formula  space group  system  theory  remark  result  measured
antifluorite Na$_{2}$S  -  biaxially strained by +2% in the (001) plane  vdW-DF  -  computed VBM–CBM gap 2.44 eV  -
trigonal MgZnSe$_{2}$  P3m1, no. 156  biaxially strained by +2% in the (0001) plane  DFT-PBEsol  -  lattice strain perpendicular to the (0001) planes -1.561 %  -
alpha-quartz SiO2  P3121  -1.5% biaxial strain in the (0001) plane  DFT-PBEsol  without LO-TO splitting  top zone-centre optical mode 1136 cm^-1  unstrained SiO2 (P3221): highest zone-centre phonon = 1157 cm⁻¹ (1.5 K, infrared reflectivity fit)
wurtzite AlN  P6$_{3}$mc, no. 186  pressurized to 20 GPa  MEAM (force field)  -  mean atomic volume 9.7 A^3/atom  AlN (P63mc) at ambient pressure: volume = 10.43 Å³/atom (diffraction)
Cu3Al2GaO6  C2/m  -  DFT-PBEsol  -  mean atomic volume 10.3 A^3/atom  -
trigonal SnSi$_{3}$  P3m1, no. 156  biaxially strained by +2% in the (0001) plane  DFT-r2SCAN  -  E(ε) − E(0) 10.53 meV per atom; avg. in-plane stress (+ = tension) 3.458 GPa  -
MgCu2-type BaRh$_{2}$  -  -  PET-OMat-S (machine-learned potential)  -  mean atomic volume 21.0 A^3/atom  -
monoclinic B$_{2}$NP  Cm, no. 8  +1.5% uniaxial deformation along [010]  r2SCAN+D3(BJ)  -  mean atomic volume 9.7 A^3/atom  -
tetragonal YScP$_{2}$O$_{8}$  I$\bar{4}$m2, no. 119  -  DFT (LDA)  -  B$_{0}$ 173 GPa  -
zinc-blende GaAs  -  pressurized to 2 GPa  DFT-PBEsol  -  unit-cell parameter a 5.611 Å; density 5.440 g/cm^3; mean distance to the closest neighbouring atom 2.429 Å; shortest bond length from As to its first coordination sphere 2.429 Å; largest As–ligand distance in the first coordination shell 2.429 Å; relative change in volume ΔV/V$_{0}$ -2.617 %  GaAs (F-43m) at ambient pressure: a = 5.65 Å (300 K); GaAs (cubic, F-43m) at ambient pressure: density = 5.3 g/cm³ (single crystal)
Ga2AlN3  I-4m2  +1% biaxial strain in the (001) plane  DFT-HSE06  -  computed direct band gap 3.720 eV  Ga2AlN3 (alloy, P63mc): band gap = 4.09 eV (film, photoluminescence peak)
tetragonal TaRhAl$_{2}$  P4/mmm, no. 123  -  PET-OMat-S (machine-learned potential)  -  B$_{0}$ 169 GPa  -
tetragonal TiSiC$_{2}$  P$\bar{4}$m2, no. 115  biaxially strained by -1% in the (110) plane  BLYP  -  computed VBM–CBM gap 0.52 eV  -
tetragonal CdPbS$_{2}$  P$\bar{4}$m2, no. 115  -  MS2  -  CBM effective mass 0.38 m0  -
niggliite (PtSn)  -  -  DFT-r2SCAN  -  phonon resistivity ρ$_{ph}$ perpendicular to c at room temperature 6.167 micro-ohm cm; e-ph resistivity at room temperature (I ∥ c) 14.05 micro-ohm cm; λ$_{e}$-ph 0.365; 300 K electron mean free path 14.42 nm  -
rhombohedral ZnSiN$_{2}$  R3m, no. 160  biaxially strained by -1.5% in the (0001) plane  revPBE+D3(BJ)  -  E(ε) − E(0) 6.114 meV per atom; avg. in-plane stress (+ = tension) -6.119 GPa  -